{"formula": "rhombohedral BiSb6As", "sg": "R3m, No. 160", "xc": "MACE-MPA-0 (machine-learned potential)", "vt (polycrystal) [km s⁻¹]": 1.377, "θD from the mean sound velocity [K]": 145.0}
{"formula": "tetragonal NbAu6Ni", "sg": "P4/mmm, No. 123", "xc": "optB88-vdW", "near-Fermi-level density of states (DOS, window half-width ≈ 0.4 eV) [states/eV per atom]": 1.248, "spin polarisation of the electronic states near the Fermi level [%]": 1.45, "max. atomic spin moment ms [Bohr magnetons]": 0.167}
{"formula": "cubic Co7Cu", "sg": "Fm-3m, No. 225", "case": "neutral Co vacancy (next to 12 Co), 32 atoms per supercell", "xc": "DFT-PBEsol", "near-Fermi-level density of states (DOS, window half-width ≈ 0.4 eV) [states/eV per atom]": 1.170, "spin polarisation of the electronic states near the Fermi level [%]": -68.09, "max. atomic spin moment ms [Bohr magnetons]": 1.737}
{"formula": "(311)-oriented L12 Pt3Sn surface", "case": "t_film = 3.6 Å", "xc": "DFT-HSE06", "work function φ [eV]": 4.97}
{"formula": "ZnTiNb2O8", "sg": "P2", "case": "neutral Ti interstitial, 24-atom cell, from the pure elements", "xc": "DFT-r2SCAN", "energy of formation [eV]": -0.58}
{"formula": "cubic Fr2LiInCl6", "sg": "Fm-3m, No. 225", "xc": "DFT-HSE06", "calculated largest gap near EF [eV]": 4.250, "calculated HOMO-LUMO energy gap ΔEHL [eV]": 4.250}
{"formula": "(101)-oriented tetragonal Rh2AgSn2 surface", "sg": "P4/mbm, No. 127", "case": "t_film = 11.4 Å", "xc": "DFT-r2SCAN", "calculated band-gap energy [eV]": 0.00}
{"formula": "orthorhombic chromium antimony trisulfide", "sg": "Pnma, No. 62", "case": "Br dopant on a S site (next to 2 Cr and 1 Sb), 1 of 24 replaced", "xc": "DFT-HSE06", "remark": "doubtful: it includes the strain energy of another functional's geometry", "substitutional energy [eV]": 0.51}
{"formula": "(100)-oriented tetragonal TiPd7 surface", "sg": "I4/mmm, No. 139", "case": "t_film = 5.8 Å", "xc": "DFT-PBEsol", "E_surf [J m⁻²]": 2.06}
{"formula": "hexagonal SrAgSi", "sg": "P63/mmc, No. 194", "case": "K dopant on a Sr site, 1 of 8 replaced", "xc": "DFT-r2SCAN", "lattice parameter a [Å]": 4.328, "c-axis length [Å]": 9.419, "average distance from the dopant site to its 12 nearest neighbors [Å]": 3.469, "change in cell volume per atom [%]": 0.821}
{"formula": "Pt2GeSn", "sg": "Pmmn", "case": "(001) surface, 13.7 Å film", "xc": "DFT-HSE06", "remark": "doubtful", "work function φ [eV]": 4.50}
{"formula": "orthorhombic AgAlTeSe", "sg": "I212121, No. 24", "xc": "r2SCAN+D4", "remark": "doubtful", "directionally averaged hole effective mass (harmonic mean) [m_0]": 0.500}
{"formula": "wolframite-type ScNbO4", "sg": "P2/c", "case": "Er substituting for Sc, 1 in 4", "observed": "undoped ScNbO4 (monoclinic wolframite-type, P2/c): band gap = 4.8 eV (powder, UV-vis diffuse reflectance)", "xc": "M06-2X", "remark": "doubtful", "calculated largest gap near EF [eV]": 8.561}
{"formula": "(101)-oriented tetragonal MnNi2 surface", "sg": "I41/amd, No. 141", "case": "t_film = 10.4 Å", "xc": "DFT-r2SCAN", "work function φ [eV]": 4.15}
{"formula": "tetragonal CeMnSi", "sg": "P4/nmm, No. 129", "case": "neutral Mn vacancy, 24-atom cell, chemical potentials of the pure elements", "xc": "DFT-HSE06", "remark": "doubtful: it includes the strain energy of another functional's geometry", "energy of formation [eV]": -0.50}
{"formula": "tetragonal MnCo2Ga4", "sg": "P4/mmm, No. 123", "case": "neutral Ga vacancy, 28 atoms per supercell", "xc": "DFT-r2SCAN", "near-Fermi-level density of states (DOS, window half-width ≈ 0.4 eV) [states/eV per atom]": 0.488, "max. atomic spin moment ms [Bohr magnetons]": 3.466}